DFT results

Compound  Space group  System  Functional  Remark  Result  experiment
Au2CuIn  I4/mmm, #139  -  optB86b-vdW  -  formation energy -0.1 eV/atom  -
MgTi4Co5  P4/mmm, #123  -  DFT-PBEsol  doubtful  net magnetic moment 0.0 μB/atom  -
InSnCrF6  P3, #143  -  hybrid DFT (HSE06)  -  computed band gap 3.5 eV  -
La2RhPdB2N2  C222, #21  -  hybrid DFT (HSE06)  -  density of states within about 0.4 eV of the Fermi level 0.241 states/eV per atom  -
LaY3Hf4O14  R-3m, #166  ε_biax = -1.5% in the (0001) plane, all other strains zero  TPSSh  -  computed band gap 4.6 eV  -
ZrMoSi  Pnma, #62  (100) in-plane biaxial strain of -2%  GAM  -  density of states within about 0.4 eV of the Fermi level 0.460 states/eV per atom; energy relative to the unstrained cell 18.09 meV/atom; mean in-plane stress, positive in tension -8.497 GPa  -
Hf4C2TeSe  P-6m2, #187  -  LDA (VWN)  -  density of states within about 0.2 eV of the Fermi level 0.199 states/eV per atom  -
Ca2CuF8  C2/m, #12  (010) in-plane biaxial strain of +1%  SevenNet-l3i5 (machine-learned potential)  -  energy relative to the unstrained cell 1.197 meV/atom; mean in-plane stress, positive in tension 1.381 GPa  -
BaZrSn2O7  C2, #5  -  hybrid DFT (HSE06)  -  volume 16 Å³/atom  -
La8P3NS3  R-3m  -  PET-OMat-S (machine-learned potential)  -  elastic constant C44 55.09 GPa; Poisson's ratio (Hill average) 0.239; longitudinal speed of sound in a polycrystal 4.865 km/s; transverse speed of sound in a polycrystal 2.848 km/s; elastic Debye temperature 312.4 K  -
Zn6SSe2Te3  Aem2, #39  -  r²SCAN+rVV10+SOC  -  computed band gap 1.2 eV  -
Zn3InAlSe6  R3, #146  -  B3LYP  -  onset of strong absorption (10 per μm) 3.811 eV; reflectance at 589 nm 19.15 %; refractive index at 589 nm 2.556; extinction coefficient at 589 nm 0.000; refractive index at 193 nm 2.574; extinction coefficient at 193 nm 1.743  -
AgBi3S5  C2/m, #12  -  LAK  -  computed band gap 1.0 eV  band gap 0.6 eV (polycrystal, 295 K, diffuse reflectance absorption edge)
PdAgCuO4  Imma, #74  -  DFT (r2SCAN)  -  volume 12 Å³/atom  -
BeZnTe2  Pm  Pm order with 58% unlike pairs  LDA (VWN)  doubtful: it includes the strain energy of another functional's geometry  energy relative to the Pna21 order 9.471 meV/atom  -
Mn2Fe3In3  Pmmm, #47  -  MACE-MPA-0 (machine-learned potential)  -  shear modulus (Hill average) 49.93 GPa; Young's modulus (Hill average) 129.3 GPa; Poisson's ratio (Hill average) 0.295; longitudinal speed of sound in a polycrystal 4.567 km/s; transverse speed of sound in a polycrystal 2.462 km/s; elastic Debye temperature 327.0 K  -
Mg2Cd4Se2S3Te  Cm, #8  -  DFT-PBEsol  -  volume 27 Å³/atom  -
Mo4Rh8Co3Ni  Cm, #8  (010) in-plane biaxial strain of -1%  DFT-PBEsol  -  volume 13 Å³/atom  -
Ta4Co3Ir3Al6  Fmm2, #42  Fmm2-ordered, unlike-pair fraction 75%  DFT-PBEsol  -  volume 14 Å³/atom  -
Ti2TaMo  P4/mmm  -  MS1  -  density of states within about 0.2 eV of the Fermi level 1.585 states/eV per atom; mean Fermi velocity 3.444 10⁵ m/s  -
LuMn2Ge2  I4/mmm  -  SCAN+rVV10  -  net magnetic moment 1.4 μB/atom  -
Nb3W5  Im-3m, #229  -  DFT-PBEsol  without LO-TO splitting  highest zone-center phonon frequency 266 cm-1  -
Pb2SiC  R3m, #160  under 0.5 GPa  DFT (r2SCAN)  -  change in volume -0.874 %  -
BaAs2Nb2O9  I4/mmm  -  MACE-MPA-0+D3(BJ) (machine-learned potential)  -  lowest optical phonon at the zone centre (negative if imaginary) -268.6 cm⁻¹  -